Computed values

## LuYO3 in P3m1
HSE06@PBE results
computed direct gap Eg,dir: 5.800 eV

## Hf2ZrVSe8 in P-3m1
LDA results
computed VBM–CBM gap: 0.00 eV

## lithium arsenide in Fm-3m
vdW-DF-C09 results
V/N: 14.5 Å³/atom
measured: Li3As (P63/mmc): volume = 16.27 Å³/atom (diffraction)

## Ni3PtFe3 in R3m, -2.4% biaxial strain in the (0001) plane
PBE results
out-of-plane strain ε⊥ for the (0001) orientation: 1.652 %

## AlTlH4 in I4/mcm
r²SCAN results
computed VBM–CBM gap: 0.38 eV

## SnZnO2 in Pm, at 4 GPa
HSE06 results
remark: doubtful: the step to a band edge, which was taken from another method's bands, may not hold here
computed VBM–CBM gap: 0.19 eV

## trimolybdenum phosphide in I-42m, -1.5% uniaxial strain along [001]
PET-OMat-S (machine-learned potential) results
total energy per atom referenced to zero strain: 2.581 meV/atom
applied uniaxial stress (σ > 0 for tension): -3.895 GPa

## GaBPSb in P3m1
LDA results
cell length a: 3.717 Å
unit cell dimension c: 6.224 Å
ρ_calc: 5.202 g cm⁻³
mean nearest-neighbour distance: 2.135 Å
shortest center-to-vertex distance in the Sb coordination polyhedron: 2.284 Å
longest Sb bond length in the first coordination shell: 2.284 Å

## TiZrSrBaO6 in P4/nmm
rigid-ion Morse (force field) results
B0: 171 GPa

## YInAlN3 in P21
MACE-MPA-0 (machine-learned potential) results
B0: 126 GPa

## Al5ZnCu3Mn3 in P4mm
MACE-MPA-0 (machine-learned potential) results
enthalpy of formation: -0.22 eV per atom

## Bi2PdPtY2 in R3m
PBEsol results
V/N: 24.4 Å³/atom

## W4SSe7 in P3m1, +3.6% uniaxial strain along [1-100]
GFN1-xTB (tight binding) results
V/N: 19.1 Å³/atom

## TiTaAlC in P-6m2
PBEsol results
ρ_calc: 8.032 g cm⁻³
mean nearest-neighbour distance: 2.301 Å
cell length a: 3.046 Å
unit cell dimension c: 13.78 Å
average nearest-neighbor distance at the 3-coordinate Ta site: 2.172 Å

## MoSSe in P6_3mc, +1.5% biaxial strain in the (0001) plane
PBE+D3(BJ) results
out-of-plane strain ε⊥ for the (0001) orientation: -0.544 %

## Co3Mn in Pm-3m, on the lattice of MnZn3
BLYP results
DOS within ~0.2 eV of EF: 1.687 states/eV per atom
⟨vF⟩: 2.127 10⁵ m/s
spin polarization near the Fermi level: -76.28 %
largest local magnetic moment (spin contribution): 3.412 Bohr magnetons
measured: unstrained Co0.75Mn0.25 (alloy, Fm-3m): ordered moment = 0.6 μB (for Co, average moment)

## Heusler Co2MnGe, on the lattice of MnCo2Si
PET-OMat-S (machine-learned potential) results
polycrystalline longitudinal elastic wave velocity vl: 6.484 km s⁻¹
polycrystalline shear wave velocity: 3.299 km s⁻¹
Debye characteristic temperature from elastic data: 492.6 K

## Pb2HfSnO6 in P4/mmm, at 5 GPa
PBE results
computed direct gap Eg,dir: 2.449 eV

## Ti2PbSrO6 in I-42m
PBE results
enthalpy of formation: -2.73 eV per atom

## VHf2Ti2N5 in I4mm
RPBE results
computed VBM–CBM gap: 0.00 eV

## Ni2CoSi6 in Immm
PBE results
DOS within ~0.2 eV of EF: 0.134 states/eV per atom

## Li2CrF6 in P42/mnm
PBEsol results
largest local magnetic moment (spin contribution): 1.914 Bohr magnetons

## hcp lithium in P6_3/mmc
MEAM (force field) results
V/N: 21.3 Å³/atom
measured: volume = 21.34 Å³/atom (78 K, diffraction)

## VFe2As3O12 in Cmm2
r²SCAN results
net spin moment: 0.11 Bohr magnetons per atom

## ScZr2Al in Fm-3m
PET-OMat-S (machine-learned potential) results
enthalpy of formation: -0.12 eV per atom

## PbGe in R3m
r²SCAN results
DOS within ~0.2 eV of EF: 0.206 states/eV per atom

## GaCrLa in P2_1/c
PBE results
largest local magnetic moment (spin contribution): 3.380 Bohr magnetons

## CdHgO2 in R3m
PBEsol results
frequency of the lowest Γ-point optical mode (negative values denote imaginary frequencies): 20.70 cm^-1

## SnWS2Te2 in Imm2, +1% biaxial strain in the (100) plane
LAK results
DOS within ~0.4 eV of EF: 0.357 states/eV per atom

## Cd4Se3Te in Cm
PBEsol results
V/N: 29.2 Å³/atom

## ZnPbTe2 in I4/mcm, at 4 GPa
PBE results
relative volume variation: -7.902 %

## Al9CuAgIr in P4mm
PBEsol+SOC results
remark: doubtful: it includes the strain energy of another functional's geometry
enthalpy of formation: -0.15 eV per atom